Crystal, Space group, System, expt., Functional, Result
Ge2BiSb3Te8, "Pm, monoclinic", -0.8% biaxial strain in the (001) plane, -, rev-vdW-DF2, lattice constant a 7.390 Å; lattice constant b 4.268 Å; lattice constant c 14.09 Å; density 6.603 g/cm³; mean distance to the nearest neighbour 2.985 Å; shortest distance from Te to its first shell of neighbours 2.840 Å
Cu2NiO4, "Imma, orthorhombic", -0.5% biaxial strain in the (001) plane, -, DFT-PBE, lattice constant a 5.633 Å; lattice constant b 5.697 Å; lattice constant c 8.847 Å; density 5.845 g/cm³; mean distance to the nearest neighbour 1.928 Å; shortest distance from O to its first shell of neighbours 1.914 Å
wurtzite BP, P63mc, -, "BP (sphalerite, F-43m): density = 2.9 g/cm³ (low-temperature form)", DFT (LDA), lattice constant a 3.160 Å; lattice constant c 5.244 Å; density 3.059 g/cm³; mean distance to the nearest neighbour 1.940 Å; shortest distance from P to its first shell of neighbours 1.940 Å; longest distance from P to its first shell of neighbours 1.962 Å
MoReTe4, "Cm, monoclinic", -1.5% uniaxial strain along [010], -, PBE+D3(BJ), lattice constant a 14.34 Å; lattice constant b 3.338 Å; lattice constant c 6.225 Å; density 8.982 g/cm³; mean distance to the nearest neighbour 2.690 Å; shortest distance from Re to its first shell of neighbours 2.655 Å
LaLuO3, Pnma, -1.5% uniaxial strain along [010], -, DFT-PBE, lattice constant a 6.032 Å; lattice constant b 8.273 Å; lattice constant c 5.848 Å; density 8.236 g/cm³; mean distance to the nearest neighbour 2.237 Å; shortest distance from Lu to its first shell of neighbours 2.202 Å
SrPbTi2O6, I-42m, +1% biaxial strain in the (001) plane, -, DFT-PBEsol, lattice constant a 5.573 Å; lattice constant c 7.781 Å; density 6.688 g/cm³; mean distance to the nearest neighbour 2.105 Å; shortest distance from Sr to its first shell of neighbours 2.684 Å; longest distance from Sr to its first shell of neighbours 2.855 Å
SnSi3Ge4, Pmm2, -1.5% biaxial strain in the (001) plane, -, DFT-r2SCAN, lattice constant a 3.955 Å; lattice constant b 7.924 Å; lattice constant c 5.741 Å; density 4.555 g/cm³; mean distance to the nearest neighbour 2.411 Å; shortest distance from Sn to its first shell of neighbours 2.572 Å
Cs2SnI6, Fm-3m, +1% uniaxial strain along [111], "unstrained Cs2SnI6 (cubic, Fm-3m): a = 11.628 Å (powder, 298 K, XRD Rietveld refinement)", DFT-PBE, lattice constant a 12.07 Å; density 4.329 g/cm³; mean distance to the nearest neighbour 3.209 Å; shortest distance from Sn to its first shell of neighbours 2.911 Å; longest distance from Sn to its first shell of neighbours 2.911 Å; mean transverse strain -0.219 %
SrRuO3, Pnma, -2% uniaxial strain along [001], "SrRuO3 (orthorhombic perovskite (GdFeO3 type), Pnma): a = 5.567, b = 5.53, c = 7.845 Å (300 K, Pbnm setting, x-ray and neutron diffraction, on the paper's own axes); unstrained SrRuO3 (orthorhombic, Pnma): density = 6.484 g/cm³", DFT-PBEsol, lattice constant a 5.552 Å; lattice constant b 7.845 Å; lattice constant c 5.423 Å; density 6.656 g/cm³; mean distance to the nearest neighbour 2.069 Å; shortest distance from O to its first shell of neighbours 1.973 Å
HfZrTi2O8, "Pmmm, orthorhombic", +1% biaxial strain in the (001) plane, -, DFT-PBE, lattice constant a 3.155 Å; lattice constant b 6.800 Å; lattice constant c 6.744 Å; density 5.663 g/cm³; mean distance to the nearest neighbour 2.030 Å; shortest distance from O to its first shell of neighbours 2.010 Å
VTiSi2, "Cmmm, orthorhombic", +3% uniaxial strain along [001], -, DFT-r2SCAN, lattice constant a 3.413 Å; lattice constant b 4.184 Å; lattice constant c 7.656 Å; density 4.709 g/cm³; mean distance to the nearest neighbour 2.536 Å; shortest distance from Si to its first shell of neighbours 2.507 Å
Sr2Co5B4, "Fmmm, orthorhombic", -, -, DFT-PBE, lattice constant a 5.215 Å; lattice constant b 9.760 Å; lattice constant c 10.56 Å
CdHgZn2S4, "P3m1, trigonal", at 2 GPa, -, DFT-PBE, lattice constant a 3.966 Å; lattice constant c 13.23 Å; density 5.273 g/cm³; mean distance to the nearest neighbour 2.409 Å; shortest distance from Zn to its first shell of neighbours 2.326 Å; longest distance from Zn to its first shell of neighbours 2.396 Å
LiMg6MnO8, "P4/mmm, tetragonal", -, -, DFT-PBEsol, lattice constant a 4.196 Å; lattice constant c 8.399 Å; density 3.769 g/cm³; mean distance to the nearest neighbour 2.024 Å
CdSO4, F-43m, at 1.5 GPa, CdSO4 (Pmn21) at ambient pressure: density = 4.7 g/cm³ (288 K), DFT-r2SCAN, lattice constant a 8.244 Å; density 2.471 g/cm³; mean distance to the nearest neighbour 1.567 Å
Cd5Sn, "R32, rhombohedral", -, -, DFT-PBEsol, lattice constant a 5.293 Å; lattice constant c 16.25 Å; density 8.603 g/cm³; mean distance to the nearest neighbour 3.036 Å; shortest distance from Sn to its first shell of neighbours 3.056 Å; longest distance from Sn to its first shell of neighbours 3.238 Å
Ge2Bi2Te5, R3m, -1.5% uniaxial strain along [1-100], "unstrained Ge2Bi2Te5 (trigonal, P-3m1): density = 7.28 g/cm³ (87 K, from X-ray cell)", rev-vdW-DF2, lattice constant a 4.244 Å; lattice constant c 54.20 Å; density 7.010 g/cm³; mean distance to the nearest neighbour 2.974 Å; shortest distance from Bi to its first shell of neighbours 3.042 Å; longest distance from Bi to its first shell of neighbours 3.287 Å
Mg6CdZnO8, "P2/m, monoclinic", +1% biaxial strain in the (010) plane, -, DFT-r2SCAN, lattice constant a 5.292 Å; lattice constant b 3.002 Å; lattice constant c 10.19 Å; density 4.701 g/cm³; mean distance to the nearest neighbour 2.115 Å; shortest distance from Cd to its first shell of neighbours 2.285 Å
InAlPAs, "R3m, rhombohedral", -, -, DFT (LDA), lattice constant a 4.048 Å; lattice constant c 19.95 Å; density 4.359 g/cm³; mean distance to the nearest neighbour 2.455 Å
Li8TiO6, R-3, at 9 GPa, -, DFT-PBEsol, lattice constant a 5.218 Å; lattice constant c 14.55 Å; density 2.895 g/cm³; mean distance to the nearest neighbour 1.870 Å; mean distance from the Ti site to its 6 nearest neighbours 1.972 Å
orthorhombic chromium arsenide, -, -2.4% biaxial strain in the (100) plane, "CrAs (Pnma): a = 5.652, b = 3.465, c = 6.209 Å (powder X-ray diffraction, on the paper's own axes); unstrained CrAs (B31 (MnP type), Pnma): density = 6.81 g/cm³", DFT-PBE, lattice constant a 5.757 Å; lattice constant b 3.491 Å; lattice constant c 6.123 Å; density 6.851 g/cm³; mean distance to the nearest neighbour 2.451 Å; shortest distance from As to its first shell of neighbours 2.451 Å
Mn2SSe, P-6m2, at 15 GPa, -, DFT-PBEsol, lattice constant a 3.199 Å; lattice constant c 5.695 Å; density 7.269 g/cm³; mean distance to the nearest neighbour 2.293 Å; shortest distance from Mn to its first shell of neighbours 2.251 Å; longest distance from Mn to its first shell of neighbours 2.575 Å
WMoS2Se2, "P-6m2, hexagonal", +1% uniaxial strain along [1-100], -, PBE+D3(BJ), lattice constant a 3.235 Å; lattice constant c 12.38 Å; density 7.471 g/cm³; mean distance to the nearest neighbour 2.469 Å; shortest distance from Mo to its first shell of neighbours 2.415 Å; longest distance from Mo to its first shell of neighbours 2.423 Å
MnZnO2, "P3m1, trigonal", spins ferromagnetic, -, DFT-PBEsol, lattice constant a 3.289 Å; lattice constant c 5.329 Å; density 5.065 g/cm³; mean distance to the nearest neighbour 1.993 Å